DFT results

Ni7Rh (space group No. 225), -2.4% equibiaxial strain in (001), other strain components zero | r2SCAN meta-GGA | net spin moment 0.74 Bohr magnetons per atom
rubidium tetrafluoromanganate(II) (space group No. 139) | LDA+U | net spin moment 0.71 Bohr magnetons per atom
CoVTa5Sb (space group No. 25) | rev-vdW-DF2 | net spin moment 0.19 Bohr magnetons per atom
LaNiO6Br (space group P312), spins up-up-down | HSE06 hybrid DFT | net spin moment 0.07 Bohr magnetons per atom
FeS6F2 (space group No. 2), alternating spin-up and spin-down (010) planes | DFT-LDA | net spin moment 0.00 Bohr magnetons per atom
NbCrCN (space group No. 123) | TPSS | net spin moment 0.00 Bohr magnetons per atom
cesium hexafluororhenate(IV) (space group No. 164), -0.75% isotropic strain within the (0001) plane | OFR2 | net spin moment 0.33 Bohr magnetons per atom
MnZnAsO (space group No. 129), parallel spin alignment | DFT (PBEsol) | net spin moment 1.05 Bohr magnetons per atom
VTiHf4 (space group No. 38) | DFT-LDA | net spin moment 0.27 Bohr magnetons per atom
silver chromium thiophosphate (space group No. 13), uniaxial strain ∥ [001]: -1.2% | HSE06 hybrid DFT (remark: not the ground state) | net spin moment 0.30 Bohr magnetons per atom
CrP2Se6 (space group R3) | DFT-LDA | net spin moment 0.22 Bohr magnetons per atom
Co4IrPtNi2Al8 (space group Fmm2), on the lattice of Ru4IrPtNi2Al8 | r2SCAN meta-GGA | net spin moment 0.25 Bohr magnetons per atom
CuCoWTi (space group No. 6) | EV93 | net spin moment 0.16 Bohr magnetons per atom
Pd9FeTi2 (space group No. 123) | HSE06 hybrid DFT | net spin moment 0.39 Bohr magnetons per atom
Co2Ca2N3 (space group No. 12) | DFT-LDA | net spin moment 0.00 Bohr magnetons per atom
MnPd2Co3 (space group C2/m) | DFT (PBEsol) (remark: doubtful: two programs disagree under PBEsol) | net spin moment 1.48 Bohr magnetons per atom
IrY6O12 (space group No. 148) | N12 | net spin moment 0.16 Bohr magnetons per atom
Zn3Cu2Mn3 (space group No. 71) | DFT (PBEsol) | net spin moment 1.10 Bohr magnetons per atom
monoclinic Cr5Te8 (space group No. 12) | DFT-LDA | net spin moment 1.10 Bohr magnetons per atom [experimental value: CrTe1.6 (alloy, C2/m): saturation moment per atom 0.9231 μB (saturation magnetization)]
CoAu2SnIn (space group P3m1), spins alternating (0001) planes | r2SCAN meta-GGA | net spin moment 0.00 Bohr magnetons per atom
AuMn3N (space group No. 115), +3% equibiaxial strain in (110), other strain components zero | r2SCAN meta-GGA | net spin moment 0.00 Bohr magnetons per atom
Fe2PtB2 (space group P4/mbm), on the lattice of Fe2NiB2 | PBEsol+SOC | net spin moment 0.51 Bohr magnetons per atom
Pt5Cr (space group No. 123) | DFT (PBEsol) | net spin moment 0.08 Bohr magnetons per atom
CuLaSb2O7Cl (space group No. 123), under an applied pressure of 6 GPa | DFT (PBEsol) | net spin moment 0.08 Bohr magnetons per atom
Zr2Ti3Cr (space group R-3m) | r2SCAN meta-GGA | net spin moment 0.22 Bohr magnetons per atom
CoAg2Ru2 (space group No. 160) | r2SCAN meta-GGA | net spin moment 0.34 Bohr magnetons per atom
C14H10Br4FeS9 (space group No. 2) | r²SCAN+D3(BJ) | net spin moment 0.13 Bohr magnetons per atom
Cu3Ti2 (space group No. 129), +2.4% isotropic strain within the (001) plane | HSE06 hybrid DFT | net spin moment 0.09 Bohr magnetons per atom
CoFeBi2O8 (space group Cmmm), at 3 GPa | DFT (PBEsol) | net spin moment 0.19 Bohr magnetons per atom
Hg5Cu4Mn (space group No. 123) | DFT-LDA | net spin moment 0.34 Bohr magnetons per atom
CrPt9Ag2 (space group P4/mmm) | DFT (PBEsol) (remark: doubtful) | net spin moment 0.22 Bohr magnetons per atom
AuAgEu2As2 (space group No. 187), uniaxial strain ∥ [1-100]: +3% | r2SCAN meta-GGA | net spin moment 2.33 Bohr magnetons per atom